DFT results

| formula | symmetry | case | method | remark | result | observed |
|---|---|---|---|---|---|---|
| D019 Ni3In | - | biaxial ε∥ = +4.5%, (11-20) plane | HSE06 | - | N(E) within ~0.2 eV of EF 0.262 states/eV per atom; degree of spin polarisation around EF -11.55 %; largest atomic spin magnetic moment 0.802 Bohr magnetons | - |
| SrLaAu2P2 | P-3m1 | - | PBEsol+SOC | - | N(E) within ~0.2 eV of EF 0.365 states/eV per atom | - |
| hexagonal LaYNi4In2 | P-6m2 | - | HSE06 | - | N(E) within ~0.2 eV of EF 0.450 states/eV per atom; GH 32.21 GPa; isotropic Young's modulus in the Voigt–Reuss–Hill (VRH) scheme 85.43 GPa; elastic stiffness c11 149.5 GPa; elastic stiffness c12 85.54 GPa; elastic stiffness c13 47.85 GPa | - |
| V3Ag4 | P6/mmm | on the lattice of V3Pd4 | LDA | - | N(E) within ~0.2 eV of EF 0.791 states/eV per atom | - |
| Li3Pb | Fm-3m | at 3 GPa | HSE06 | - | N(E) within ~0.2 eV of EF 0.260 states/eV per atom; mean magnitude of the group velocity on the Fermi surface 10.11 10⁵ m/s | - |
| tetragonal RuSi2 | I4/mcm | lattice parameters set to CoSi2 values | r2SCAN | - | N(E) within ~0.2 eV of EF 0.561 states/eV per atom | - |
| La4O | Pm-3m | -2.4% biaxial strain in the (110) plane, other dimensions held | r²SCAN+D4 | - | N(E) within ~0.2 eV of EF 1.003 states/eV per atom; strain energy per atom 12.44 meV/atom; average of the two in-plane principal stresses (tension taken as positive) -3.144 GPa | - |
| tetragonal Ti6IrPd | I4/mmm | - | PBEsol | - | N(E) within ~0.2 eV of EF 1.148 states/eV per atom; GH 66.89 GPa; isotropic Young's modulus in the Voigt–Reuss–Hill (VRH) scheme 175.4 GPa; elastic stiffness c11 247.9 GPa; elastic stiffness c12 102.8 GPa; elastic stiffness c13 124.7 GPa | - |
| Ge3Si2C | P3m1 | +2.4% biaxial strain in the (11-20) plane | r2SCAN | - | N(E) within ~0.2 eV of EF 0.064 states/eV per atom; strain energy per atom 13.62 meV/atom; average of the two in-plane principal stresses (tension taken as positive) 4.822 GPa | - |
| rhombohedral Ca2Pd3Au | R-3m | - | vdW-DF-C09 | - | N(E) within ~0.2 eV of EF 0.433 states/eV per atom | - |
| tetragonal Mg3Si2 | P4/mbm | - | BEEF-vdW | - | N(E) within ~0.2 eV of EF 0.275 states/eV per atom | - |
| tetragonal DyIrSi3 | I4mm | +1% [100] uniaxial strain | PBEsol+U | - | N(E) within ~0.2 eV of EF 0.288 states/eV per atom; degree of spin polarisation around EF -3.00 %; largest atomic spin magnetic moment 4.938 Bohr magnetons | unstrained DyIrSi3 (I4mm): ordered moment 8.7 μB (for Dy, average moment, incommensurate modulated structure, 161Dy Mossbauer) |
| tetragonal SrLa2Hg3 | P4/mmm | - | r²SCAN+SOC | - | N(E) within ~0.2 eV of EF 0.914 states/eV per atom | - |
| tetragonal TiIrRhIn | I-4m2 | - | vdW-DF3-opt2 | - | N(E) within ~0.2 eV of EF 0.312 states/eV per atom; mean magnitude of the group velocity on the Fermi surface 6.151 10⁵ m/s | - |
| orthorhombic ordered MgNi2As0.5P1.5 | Amm2 | - | r2SCAN | - | N(E) within ~0.2 eV of EF 0.423 states/eV per atom | - |
| ScPd2 | Fddd | - | BEEF-vdW | - | N(E) within ~0.2 eV of EF 0.496 states/eV per atom | - |
| hexagonal BaTiAs2 | P6_3/mmc | under biaxial strain of +3.6% in the (0001) plane, other dimensions fixed | vdW-DF3-opt2 | - | N(E) within ~0.2 eV of EF 0.337 states/eV per atom | - |
| trigonal HfV3Ga2N2 | P3m1 | - | PBEsol | - | N(E) within ~0.2 eV of EF 0.697 states/eV per atom; GH 108.1 GPa; isotropic Young's modulus in the Voigt–Reuss–Hill (VRH) scheme 271.0 GPa; elastic stiffness c11 304.6 GPa; elastic stiffness c12 97.90 GPa; elastic stiffness c13 136.7 GPa | - |
| cubic ordered ScAl0.5In0.5 | Fm-3m | lattice parameters set to Sc2ZnIn values | HISS | - | N(E) within ~0.2 eV of EF 0.388 states/eV per atom; mean magnitude of the group velocity on the Fermi surface 4.553 10⁵ m/s | - |
| rhombohedral ordered Sb0.5P0.5As2Ga2 | R3m | 2 GPa | PBEsol | - | N(E) within ~0.2 eV of EF 0.341 states/eV per atom | - |
| ZnIn2 | I4/mcm | - | HSE06 | - | N(E) within ~0.2 eV of EF 0.370 states/eV per atom | - |
| tetragonal MgScSi2 | P4/mmm | lattice parameters set to MgScGe2 values | r2SCAN | - | N(E) within ~0.2 eV of EF 0.477 states/eV per atom; unscreened plasma energy averaged over polarisation directions 6.856 eV; free-carrier plasma energy in the ab plane 7.381 eV; c-axis unscreened plasma energy 5.660 eV; direction-averaged resistivity scaling figure of merit (ρ0λ) 9.134 10⁻¹⁶ Ω m²; product of resistivity and electron mean free path in the ab plane 8.016 10⁻¹⁶ Ω m² | - |
| hcp Al | P63/mmc | - | PBEsol | - | N(E) within ~0.2 eV of EF 0.411 states/eV per atom; mean magnitude of the group velocity on the Fermi surface 15.07 10⁵ m/s; unscreened plasma energy averaged over polarisation directions 12.77 eV; free-carrier plasma energy in the ab plane 12.53 eV; c-axis unscreened plasma energy 13.23 eV; direction-averaged resistivity scaling figure of merit (ρ0λ) 4.761 10⁻¹⁶ Ω m² | Al (Fm-3m): plasma energy 12.5 eV (298 K, intraband Drude strength, optical), plasma energy 15.1 eV (Drude plasma energy), product of resistivity and mean free path 7.6 10⁻¹⁶ Ω m² (single crystal, by Fuchs' model, residual resistivity against thickness); Al (fcc, Fm-3m): plasma energy 14.75 eV (optical) |
| hR24-WB3 | - | - | LDA | - | N(E) within ~0.2 eV of EF 0.098 states/eV per atom | - |
| tetragonal InSn | P4/mmm | - | HSE06 | - | N(E) within ~0.2 eV of EF 0.439 states/eV per atom; mean magnitude of the group velocity on the Fermi surface 12.18 10⁵ m/s | - |
| hexagonal BaZn2Sn3 | P6/mmm | - | optB88-vdW | doubtful | N(E) within ~0.2 eV of EF 0.369 states/eV per atom | - |
| cubic MgPd2Ag | Fm-3m | - | HSE03 | - | N(E) within ~0.2 eV of EF 0.160 states/eV per atom; mean magnitude of the group velocity on the Fermi surface 11.65 10⁵ m/s | - |
| FeSi2 | Fm-3m | +0.5% biaxial strain in the (111) plane | r2SCAN | - | N(E) within ~0.2 eV of EF 0.844 states/eV per atom; mean magnitude of the group velocity on the Fermi surface 4.240 10⁵ m/s; strain energy per atom 0.494 meV/atom; average of the two in-plane principal stresses (tension taken as positive) 1.159 GPa | - |
| cubic MgHfPd2 | Fm-3m | - | rVV10 | - | N(E) within ~0.2 eV of EF 0.617 states/eV per atom; mean magnitude of the group velocity on the Fermi surface 5.791 10⁵ m/s | - |
| orthorhombic CaLaPdCu | Amm2 | - | WC | - | N(E) within ~0.2 eV of EF 0.712 states/eV per atom; mean magnitude of the group velocity on the Fermi surface 3.817 10⁵ m/s | - |
| Co2STe | P-4m2 | - | SCAN | doubtful: the cell isn't fully relaxed | N(E) within ~0.2 eV of EF 0.705 states/eV per atom; mean magnitude of the group velocity on the Fermi surface 2.918 10⁵ m/s | - |
| trigonal SiWCN | P3m1 | - | MS2 | - | N(E) within ~0.2 eV of EF 0.673 states/eV per atom; mean magnitude of the group velocity on the Fermi surface 2.606 10⁵ m/s | - |